Within r2SCAN+rVV10, WS2 [P31m] is found to have a ΔEf of -0.71 eV per atom. In experiments on WS2 (P63/mmc), the formation enthalpy is -259.4 kJ/mol (thermochemical tables).

IrPd6Pt9P2 [C2/m] was studied in r2SCAN meta-GGA, where its ΔEf equals -0.19 eV per atom.

CsIn3O5 [Pmmm] was studied in r2SCAN meta-GGA, where its ΔEf equals -1.72 eV per atom.

Within r2SCAN meta-GGA, CaYPt2 [Fm-3m] is found to have a ΔEf of -1.13 eV per atom.

Within r2SCAN meta-GGA, Li3IrAl2 [P4/mmm] is found to have a ΔEf of -0.39 eV per atom.

BiSeBr [Pnma] was studied in r2SCAN+rVV10, where its ΔEf equals -0.63 eV per atom.

HgZn2S3 [Imm2] was studied in r2SCAN+rVV10, where its ΔEf equals -0.71 eV per atom.

BaAuPb3 [I4mm] was studied in r2SCAN meta-GGA, where its ΔEf equals -0.47 eV per atom.